First-principles data

| formula | space group | case | method | remark | result | experimental value |
|---|---|---|---|---|---|---|
| NaLiSrSiO4 | I-4 | - | r2SCAN | - | theoretical electronic band gap 5.37 eV | - |
| Cs2AlCl5 | P4/mmm | - | r2SCAN | - | lowest zone-center optical phonon frequency (negative if imaginary) -109.4 cm-1 | - |
| monoclinic Rb2KInIBr3 | No. 6 | - | r2SCAN | - | heat of formation -1.69 eV per atom | - |
| cubic NaCaIrH6 | No. 216 | - | r2SCAN+SOC | - | volume 10.3 Å^3/atom | - |
| rhombohedral Ba2CoIn | No. 160 | - | PET-OMat-S (machine-learned potential) | - | heat of formation 0.03 eV per atom | - |
| tetragonal V4MoC4 | No. 87 | - | r2SCAN | - | ρ 6.410 g/cc; average nearest-neighbor distance ⟨dNN⟩ 1.985 Å; lattice parameter a 6.604 Å; c-axis lattice parameter 4.131 Å; mean bond length between the V site and its 5 nearest neighbours 2.052 Å | - |
| monoclinic Pb4Te4SeS | No. 10 | - | r2SCAN+rVV10 | - | mean bond length between the Pb site and its 6 nearest neighbours 3.081 Å | - |
| AuPbSb | F-43m | - | PET-OMAD-S (machine-learned potential) | - | volume 26.9 Å^3/atom | - |
| rhombohedral BaCaTe2 | No. 160 | - | r2SCAN | - | volume 38.0 Å^3/atom | - |
| tetragonal VRuCu2 | No. 123 | - | PBEsol | - | theoretical electronic band gap 0.00 eV | - |
| tetragonal PbF4 | No. 139 | +1% (001) biaxial strain | HSE06@PBE | - | theoretical electronic band gap 3.69 eV | - |
| PbPO2Br | I4mm | - | PET-OMAD-S (machine-learned potential) | without LO-TO splitting | maximum zone-center phonon frequency (no LO-TO splitting) 471 cm-1 | - |
| TiNbAlC | P63mc | - | TPSS | - | mean density of states in a window of roughly ±0.2 eV centred on EF 0.345 states/eV per atom | - |
| cristobalite-type PNO | No. 24 | +2% (010) biaxial strain | HSE06 | - | theoretical electronic band gap 6.76 eV | - |
| tetragonal LaTi2Si2N | No. 139 | - | r2SCAN+D3(BJ) | - | heat of formation -0.71 eV per atom | - |
| Cs2Na3LiF6 | C2 | - | r2SCAN | - | εs 8.8 | - |
| orthorhombic MnWB4 | No. 71 | - | optB88-vdW | doubtful: it includes the strain energy of another functional's geometry | alloy formation enthalpy from the P6/mmm parent compounds MnB2 and WB2 -5.336 meV atom⁻¹ | - |
| Heusler YCu2In | - | - | PBEsol | - | ρ 7.857 g/cc; average nearest-neighbor distance ⟨dNN⟩ 2.832 Å; lattice parameter a 6.539 Å; mean bond length between the Y site and its 8 nearest neighbours 2.832 Å | a = 6.601 Å (MnCu2Al type) |
| tetragonal BaMg4GeSi2 | No. 123 | - | HSE06 | - | mean density of states in a window of roughly ±0.2 eV centred on EF 0.088 states/eV per atom | - |
| monoclinic Ta4NbW | No. 12 | +1.6% biaxial strain in (010), no Poisson relaxation | PET-OMAD-S (machine-learned potential) | - | lowest zone-center optical phonon frequency (negative if imaginary) 91.55 cm-1 | - |
| YVO4 | Cmcm | - | TM | - | theoretical direct band gap 3.332 eV | YVO4 (I41/amd): optical gap = 3.7 eV (powder, 295 K, inflection point of the photoluminescence excitation edge) |
| cubic Mg2LiAg | No. 225 | - | BEEF-vdW | - | mean density of states in a window of roughly ±0.2 eV centred on EF 0.348 states/eV per atom; Fermi velocity averaged over the Fermi surface 10.25 10⁵ m/s | - |
| monoclinic Sc2In3AlN6 | No. 12 | - | LDA | - | directionally averaged hole effective mass (harmonic mean) 0.464 m_e | - |
| orthorhombic KNO2 | No. 44 | - | r2SCAN+D3(BJ) | - | heat of formation -1.01 eV per atom | KNO2 (phase not stated): formation enthalpy = -88.5 kcal/mol (298 K) |